| Compound | Symmetry | System | observed | Method | Result |
|---|---|---|---|---|---|
| rhombohedral Pb2Cd2SSe3 | R3m, #160 | - | - | hybrid DFT (HSE06) | theoretical smallest direct gap 1.832 eV |
| tetragonal HgCr2O4 | I4_1/amd, #141 | (100) biaxial strain, ε_∥ = -3%, ε_⊥ = 0 | HgCr2O4 (Fd-3m): ordered moment = 1.74 μB (for Cr, assuming a single magnetic phase, at a low temperature, by neutron diffraction, on a polycrystal) | hybrid DFT (HSE06) | theoretical smallest direct gap 3.390 eV; largest single-site spin moment (m_max) 2.432 Bohr magnetons; strain energy per atom 28.45 meV atom⁻¹; average of the two in-plane principal stresses (tension taken as positive) -13.82 GPa |